First-principles data

iron vanadate in P21 by r²SCAN+U => mean atomic volume 10.2 Å³ per atom; vs measured: FeVO4 (Cmcm): volume 11.86 Å³/atom (diffraction)
SnSiS3 in C2/m by rev-vdW-DF2 => mean atomic volume 23.9 Å³ per atom
YMn2Al2B in P4/mmm by r2SCAN meta-GGA => mean atomic volume 15.0 Å³ per atom
GaSiBO5 in Pnma by r2SCAN meta-GGA => mean atomic volume 9.4 Å³ per atom
Sc2SnSe5 in P-6m2 by r²SCAN+rVV10 => mean atomic volume 25.2 Å³ per atom
BaBiSbSe2 in P21/m by r2SCAN meta-GGA => mean atomic volume 35.4 Å³ per atom
Ge2ClF3 in P213 by r2SCAN meta-GGA => mean atomic volume 17.9 Å³ per atom
BaWF8 in Pmma by r2SCAN meta-GGA => mean atomic volume 13.2 Å³ per atom
Zr4Sb2O13 in Cc, no spin by r2SCAN meta-GGA => mean atomic volume 11.8 Å³ per atom
molybdenum oxytrichloride in P-421m by r²SCAN+U+rVV10 => mean atomic volume 22.3 Å³ per atom
La3NiO4 in P3m1 by r2SCAN meta-GGA => mean atomic volume 16.5 Å³ per atom
Co4Ni4Pd in I4/mmm by r2SCAN meta-GGA => mean atomic volume 11.2 Å³ per atom
CsRb2TlAt4 in Pmm2 by r²SCAN+rVV10 => mean atomic volume 47.5 Å³ per atom
Mg2IrO4 in C2221, no spin by r2SCAN meta-GGA => mean atomic volume 10.8 Å³ per atom
U2Co3Al in R-3m by r2SCAN meta-GGA => mean atomic volume 14.6 Å³ per atom
InZrTaN4 in P4122 by r2SCAN meta-GGA => mean atomic volume 13.1 Å³ per atom